Simulation summary

1. D022 VNi<sub>3</sub>: r2SCAN resistivity times mean free path, ρλ (along c) 11.35 10⁻¹⁶ Ω m²
2. Hf<sub>2</sub>SnSe<sub>4</sub>Te<sub>2</sub> [P3m1]: r2SCAN+D3(BJ) density 6.991 g/cm³, mean distance to the nearest neighbour 2.735 Å, lattice constant a 3.851 Å, lattice constant c 19.36 Å, mean distance from the Sn site to its 6 nearest neighbours 2.805 Å
3. Sc<sub>2</sub>ZnGeO<sub>6</sub> [R3], [11-20], [1-100] shear strain component = +3.6%: HSE06+BSE refractive index at 589 nm with excitons 2.130
4. BN [F-43m]: HSE06 lattice constant a 3.596 Å, density 3.544 g/cm³, mean distance to the nearest neighbour 1.557 Å, mean distance from B to its 4 nearest neighbours 1.557 Å; vs experimental value: a = 3.615 Å (zinc blende, high-pressure form), density = 3.49 g/cm³ (cubic (c-BN))
5. SrTiF<sub>6</sub> [Fm-3m], using the SrGeF<sub>6</sub> cell parameters: M08-HX calculated smallest direct gap 11.38 eV
6. Ca<sub>3</sub>FeCu<sub>2</sub>O<sub>6</sub> [C2/m]: HSE06 largest spin moment on one atom 2.734 μB, energy of mixing from CaCuO2 and CaFeO2 in the P4/mmm structure -34.31 meV/atom
7. MgSiO3 [R32], at 4 GPa: DD-RSH-CAM calculated smallest direct gap 9.648 eV; vs experimental value: MgSiO3 (enstatite, Pbca) at ambient pressure: band gap = 8.8 eV (300 K, normal-incidence specular reflectance)
8. VTaCN [P-6m2]: PBEsol bulk modulus 276 GPa
9. ZnIn2O4 [Cmcm]: HISS volume 11.5 Å³ per atom
10. Rb4K4SeS3 [Pm]: optB88-vdW (remark: doubtful: it includes the strain energy of another functional's geometry) energy of mixing from RbKS and RbKSe in the Pnma structure 2.166 meV/atom
11. Pd<sub>3</sub>Au<sub>3</sub>Cu<sub>3</sub>InSn<sub>2</sub> [P-1]: PBEsol longitudinal speed of sound in a polycrystal 3.888 km/s, transverse speed of sound in a polycrystal 1.546 km/s, elastic Debye temperature 207.6 K
12. ZrNbWPd [Immm], -1% uniaxial strain along [010]: optB88-vdW density of states within about 0.2 eV of the Fermi level 0.756 states/eV per atom
13. LuSc<sub>2</sub>AlO<sub>6</sub> [R3]: WC electron effective mass 1.83 electron masses
14. InB<sub>3</sub>Sb<sub>2</sub>As<sub>2</sub> [Amm2]: PBEsol density of states within about 0.2 eV of the Fermi level 0.191 states/eV per atom
15. NbIrAl2 [P4/mmm]: HSE06 (remark: doubtful: it includes the strain energy of another functional's geometry) formation energy -0.81 eV per atom
16. MgCd<sub>2</sub>ZnSe<sub>4</sub> [P3m1]: PET-MAD-S 1.6 (machine-learned potential) (remark: without LO-TO splitting) highest zone-center phonon 306 cm⁻¹
17. Ti<sub>2</sub>CuAl<sub>3</sub> [R-3m]: r2SCAN+D3(BJ) volume 14.8 Å³ per atom
18. LaTi<sub>2</sub>PdRh [Fmm2]: r2SCAN volume 20.4 Å³ per atom
19. HfTaNbC<sub>2</sub> [Imm2]: r2SCAN (remark: without LO-TO splitting) highest zone-center phonon 644 cm⁻¹
20. SrZrP<sub>2</sub>O<sub>8</sub> [C2/m]: r2SCAN (remark: without LO-TO splitting) highest zone-center phonon 1205 cm⁻¹
21. CuSnF<sub>6</sub> [P-1]: HSE06 lowest optical phonon at the zone centre (negative if imaginary) 78.36 cm⁻¹
22. HfMoS<sub>3</sub>Te [P3m1]: PBEsol (remark: doubtful: it includes the strain energy of another functional's geometry) formation energy -1.02 eV per atom
23. TiVMoSnS<sub>8</sub> [P2/m]: HSE06+D3(BJ) calculated band gap 0.00 eV
24. In<sub>2</sub>Se<sub>5</sub>S [P1], +1% uniaxial deformation along [001]: r2SCAN+D3(BJ) volume 28.2 Å³ per atom
25. Al<sub>5</sub>In<sub>3</sub> [Amm2]: HSE06 (remark: doubtful: the cell and its end members may not have kept one structure) energy of mixing from Al and In in the P63/mmc structure 149.8 meV/atom
26. NaO [P-62m]: r2SCAN volume 12.1 Å³ per atom; vs experimental value: volume = 12.40 Å³/atom (diffraction)
27. Ga2AsBi [I-42d]: r2SCAN volume 27.0 Å³ per atom
28. YCoGe [P4/nmm]: r2SCAN+rVV10 density of states within about 0.4 eV of the Fermi level 0.785 states/eV per atom
29. WCo [P4/mmm]: r2SCAN density 15.65 g/cm³, mean distance to the nearest neighbour 2.623 Å, lattice constant a 2.647 Å, lattice constant c 3.677 Å, mean distance from the Co site to its 12 nearest neighbours 2.631 Å
30. Na<sub>2</sub>AuCoO<sub>4</sub> [Cm], biaxial ε<sub>∥</sub> = +0.75%, (100) plane: OFR2 largest spin moment on one atom 1.562 μB
31. ScMo5 [C2/m], +1.5% biaxial strain in the (001) plane: PBEsol (remark: without LO-TO splitting) highest zone-center phonon 288 cm⁻¹
32. Zn<sub>3</sub>SnSe<sub>4</sub> [I-42m]: PBEsol formation energy -0.46 eV per atom